Calculated properties

PbGe2Si9C12 (P3m1) by GFN1-xTB (tight binding) → volume per atom 11.8 Å³/atom
ilmenite sodium metabismuthate (R-3) by DFT (r2SCAN) → volume per atom 14.3 Å³/atom [measured: volume = 14.31 Å³/atom (diffraction)]
Ga4Te3Se (P3m1) by r2SCAN+D3(BJ) → volume per atom 29.0 Å³/atom
intermetallic NiTi (P2_1/m) by EAM (force field) (remark: doubtful: it relaxed to a cell whose proportions differ from the given one's by over 8%) → volume per atom 14.2 Å³/atom [measured: volume = 13.64 Å³/atom (diffraction)]